Simulation summary

At the r²SCAN level, CsCaLuF6 in F-43m shows a ρ of 4.46 g/cm^3 and a cohesive energy per atom of 5.37 eV per atom. According to r²SCAN, LiCa2YO4 in Fmm2 has a ΔE_f of -3.16 eV per atom. At the GGA-PBE level, LaAsO3 in P21/m shows a volume per atom of 14.5 Å³/atom. At the GGA-PBE level, SrBiO2Br in Cmcm shows a ΔE_f of -1.94 eV per atom. According to r²SCAN, YNiGa in Pnma has a ρ of 6.75 g/cm^3, an energy above the convex hull of competing phases of -30 meV per atom, a cohesive energy per atom of 4.53 eV per atom and a density of states at the Fermi energy of 0.60 per eV per atom. Experimentally, TiAl3 (I4/mmm) has a formation enthalpy of -148 kJ/mol (at 298 K, by direct reaction calorimetry). According to r²SCAN, D022 titanium trialuminide has a ΔE_f of -0.43 eV per atom. At the r2SCAN+U level, Sr3NiTa2O9 in P-3m1 shows a ρ of 7.17 g/cm^3 and an energy above the convex hull of competing phases of -30 meV per atom. According to r2SCAN+rVV10, NiGa2Se4 in P-3m1 has a volume per atom of 22.5 Å³/atom. At the diffusion Monte Carlo on cohesion (with LDA's fixed nodes, against r2SCAN) level, calcite-type aluminum orthoborate shows a diffusion Monte Carlo correction to the cohesive energy of -0.01 eV per atom. According to r2SCAN+rVV10, Cs8Fe2O3Se4 in P-3m1 has a largest atomic magnetic moment of 3.40 μ_B, a magnetization of 0.00 T and an energy of the lowest non-ferromagnetic order relative to the ferromagnetic state of -436 meV per magnetic atom. According to HSE, PbBiO2F in P21/m has a calculated band-gap energy of 3.27 eV. At the HSE level, Ti2O3(SO4) in F222 shows a volume per atom of 17.9 Å³/atom.